Simulation summary

According to PBE+D3(BJ), a two-dimensional structure of BiVC2 in P3m1 (N = 2 layers) (remark: doubtful) has a work function of 4.30 eV.

According to r2SCAN, a two-dimensional structure of yttrium monochloride has a work function of 4.61 eV.

According to r²SCAN+SOC, a (110) slab of HfTiGe2Si2 in F222 (6.5 Å thick) has a work function of 4.71 eV.

At the LDA level, a two-dimensional structure of NbSSe in R3m (N = 2 layers) (remark: doubtful) shows a work function of 6.05 eV.

According to PBEsol, a (10-10) slab of hafnium monosilicide in P63/mmc (12.8 Å thick) has a work function of 4.52 eV.

Measurements on VSe2 (P-3m1) find a work function of 5 eV (film, 1 layer, 300 K, synchrotron photoemission). According to r2SCAN, a sheet of VSe2 in P-3m1 (1 layer) (remark: not the ground state) has a work function of 5.01 eV.

At the PBEsol level, a (001)-oriented film of germanium oxide (thickness ≈ 7 Å, W substituted for the outermost Ge) shows a work function of 3.66 eV.

At the PBEsol level, the (110) surface of rock-salt ScBi in Fm-3m (8.4 Å film) shows a work function of 4.06 eV.